With HSE06, we obtain for Cd2Hg2S3Se [Pm] ((010) biaxial strain, ε = -2.25%) a lattice parameter along the a axis of 5.841 Å, a lattice constant b of 4.321 Å, a lattice parameter c of 8.252 Å, a theoretical density of 6.387 g/cc, an average nearest-neighbour interatomic distance of 2.552 Å and a shortest Cd–X distance (X in the first shell) of 2.531 Å.
With r²SCAN+D3(BJ), we obtain for 1T-niobium disulfide (uniaxial [0001] strain of -0.5%) a lattice parameter along the a axis of 3.366 Å, a lattice parameter c of 5.835 Å, a theoretical density of 4.554 g/cc, an average nearest-neighbour interatomic distance of 2.470 Å, a shortest Nb–X distance (X in the first shell) of 2.470 Å and a maximum distance from Nb to its first-shell neighbors of 2.470 Å. In experiments on NbS2 (P-3m1), a = 3.42, c = 5.938 Å (film, 293 K, synchrotron powder XRD). In experiments on unstrained NbS2 (rhombohedral, R3m), the density is 4.4 g/cm³ (298 K).
Calculations on SrTaNO2 [Pmc2_1] (uniaxial [010] strain of -2%) with HSE06 yield a lattice parameter along the a axis of 3.996 Å, a lattice constant b of 5.652 Å, a lattice parameter c of 5.783 Å, a theoretical density of 7.999 g/cc, an average nearest-neighbour interatomic distance of 2.077 Å and a shortest Ta–X distance (X in the first shell) of 1.886 Å.
Calculations on Cd2Hg3ZnS6 [Cm] (under an applied pressure of 8 GPa) with r2SCAN yield a lattice parameter along the a axis of 14.84 Å, a lattice constant b of 3.968 Å, a lattice parameter c of 9.362 Å, a theoretical density of 6.813 g/cc, an average nearest-neighbour interatomic distance of 2.386 Å and a shortest Cd–X distance (X in the first shell) of 2.445 Å.
With r²SCAN+D3(BJ), we obtain for ZrMo3S8 [Imm2] ((010) biaxial strain, ε = -2%) a lattice parameter along the a axis of 3.188 Å, a lattice constant b of 24.62 Å, a lattice parameter c of 5.564 Å, a theoretical density of 4.833 g/cc, an average nearest-neighbour interatomic distance of 2.412 Å and a shortest S–X distance (X in the first shell) of 2.395 Å.
Calculations on C12H6Se6 [C2/c] (at 6 GPa) with r²SCAN+D3(BJ) yield a lattice parameter along the a axis of 21.64 Å, a lattice constant b of 9.187 Å, a theoretical density of 3.646 g/cc, an average nearest-neighbour interatomic distance of 1.352 Å, a shortest Se–X distance (X in the first shell) of 1.840 Å and a maximum distance from Se to its first-shell neighbors of 1.906 Å. Measurements on C12H6Se6 (C2/c) find a = 24.64, b = 11.077, c = 5.64 Å (single crystal, 295.02 K, single-crystal X-ray diffraction, on the paper's own axes).
Calculations on Ce2CuRuSi2 [P-4m2] with PBEsol yield a lattice parameter along the a axis of 4.056 Å, a lattice parameter c of 6.736 Å, a theoretical density of 7.505 g/cc, an average nearest-neighbour interatomic distance of 2.630 Å, a shortest Si–X distance (X in the first shell) of 2.436 Å and a maximum distance from Si to its first-shell neighbors of 2.436 Å.
With r2SCAN, we obtain for Sr4Li3AgTe4F4 [I-42m] (-3% uniaxial strain along [110]) a lattice parameter along the a axis of 6.033 Å, a lattice parameter c of 19.33 Å, a theoretical density of 5.032 g/cc, an average nearest-neighbour interatomic distance of 2.624 Å, a shortest Li–X distance (X in the first shell) of 2.738 Å and a maximum distance from Li to its first-shell neighbors of 3.017 Å.
With r2SCAN, we obtain for Fe5CoGa2 [Pbam] a lattice parameter along the a axis of 5.157 Å, a lattice constant b of 10.32 Å, a lattice parameter c of 3.628 Å, a theoretical density of 8.211 g/cc and an average nearest-neighbour interatomic distance of 2.556 Å.
Calculations on Pt9AuSn2 [P4/mmm] ((001) biaxial strain, ε = +1%) with r2SCAN yield a lattice parameter along the a axis of 4.042 Å, a lattice parameter c of 11.91 Å, a theoretical density of 18.69 g/cc, an average nearest-neighbour interatomic distance of 2.802 Å, a shortest Sn–X distance (X in the first shell) of 2.779 Å and a maximum distance from Sn to its first-shell neighbors of 2.880 Å.
With r2SCAN, we obtain for TaMo3 [Immm] (uniaxial [001] strain of -1%) a lattice parameter along the a axis of 3.194 Å, a lattice constant b of 4.529 Å, a lattice parameter c of 8.927 Å, a theoretical density of 12.06 g/cc, an average nearest-neighbour interatomic distance of 2.730 Å and a shortest Ta–X distance (X in the first shell) of 2.771 Å.
Calculations on Ba2SrScO6 [Fm-3m] (at 2 GPa) with r2SCAN yield a lattice parameter along the a axis of 8.715 Å, a theoretical density of 5.050 g/cc, an average nearest-neighbour interatomic distance of 2.277 Å, a shortest Sc–X distance (X in the first shell) of 2.040 Å, a maximum distance from Sc to its first-shell neighbors of 2.040 Å and a volume change of -2.474 %.
Calculations on InGa2B2Bi5 [R3m] ((0001) biaxial strain, ε = +3.6%) with r2SCAN yield a lattice parameter along the a axis of 4.434 Å, a lattice parameter c of 53.13 Å, a theoretical density of 7.273 g/cc, an average nearest-neighbour interatomic distance of 2.585 Å, a shortest In–X distance (X in the first shell) of 2.866 Å and a maximum distance from In to its first-shell neighbors of 2.912 Å.
With PBEsol, we obtain for GaAlPAs [Pmm2] ((100) biaxial strain, ε = +2.25%) a lattice parameter along the a axis of 3.885 Å, a lattice constant b of 4.023 Å, a lattice parameter c of 5.681 Å, a theoretical density of 3.789 g/cc, an average nearest-neighbour interatomic distance of 2.414 Å and a shortest Ga–X distance (X in the first shell) of 2.392 Å.
With r2SCAN, we obtain for TaNbAu6Zn4 [P4/mmm] (at 5 GPa) a lattice parameter along the a axis of 2.931 Å, a lattice parameter c of 44.06 Å, a theoretical density of 15.06 g/cc, an average nearest-neighbour interatomic distance of 2.745 Å, a shortest Au–X distance (X in the first shell) of 2.716 Å and a maximum distance from Au to its first-shell neighbors of 2.931 Å.
With HSE06, we obtain for In2Al5As4P3 [R3m] (under an applied pressure of 1 GPa) a lattice parameter along the a axis of 4.016 Å, a lattice parameter c of 69.08 Å, a theoretical density of 3.909 g/cc, an average nearest-neighbour interatomic distance of 2.441 Å, a shortest Al–X distance (X in the first shell) of 2.363 Å and a maximum distance from Al to its first-shell neighbors of 2.456 Å.